Simulation summary

RuIrNi2Cu8 (space group I4/mmm) / PBEsol / enthalpy of formation: 0.11 eV per atom
Cr7Ge (space group Pm-3) / PET-OMat-S (machine-learned potential) / enthalpy of formation: 0.01 eV per atom
CIP (space group Pmmn) / LDA / me*: 0.78 m_0
AgCu8 (space group P-31m), -0.5% strain applied along the [1-100] axis / WC (remark: doubtful: the k-mesh, or the interpolation on it, may be too coarse) / electronic density of states near the Fermi level (within about 0.2 eV): 0.254 states/eV per atom
C23H12F3NO6S4 (space group P-1) / DSH / calculated energy band gap: 2.87 eV
Sc6WO12 (space group R-3) / r2SCAN / volume: 11.4 A^3/atom [observed: volume 11.64 Å³/atom (diffraction)]
half-Heusler TbNiBi / LDA+U / volume: 21.3 A^3/atom
BaPbCu2Se2F2 (space group P4mm) / PBEsol / enthalpy of formation: -1.55 eV per atom
RhAgP2O8 (space group C2/m), under biaxial strain of +2% in the (001) plane / PBEsol / calculated energy band gap: 0.00 eV
MgTi2O4 (space group Fd-3m) / BEEF-vdW / volume: 11.2 A^3/atom
CaAgBi (space group P4/nmm) / WC / electronic density of states near the Fermi level (within about 0.2 eV): 0.110 states/eV per atom
Lu2CrAlO6 (space group P4/mmm) / PBEsol (remark: not the ground state) / Debye temperature (elastic): 555.5 K
V2CrS4Se2 (space group P3m1), (0001) plane strained biaxially by +2.25%, remaining dimensions unchanged / r2SCAN-L / net magnetic moment μ: 0.42 μ_B/atom
CsNa2As (space group R3m) / AM05 (remark: without LO-TO splitting) / ω_max(Γ): 212 1/cm
RbAlS2 (space group Immm) / LDA / volume: 26.2 A^3/atom
CsCr5Se8 (space group C2/m), pressurized to 2 GPa / r2SCAN / maximum site-projected spin moment: 3.171 μ_B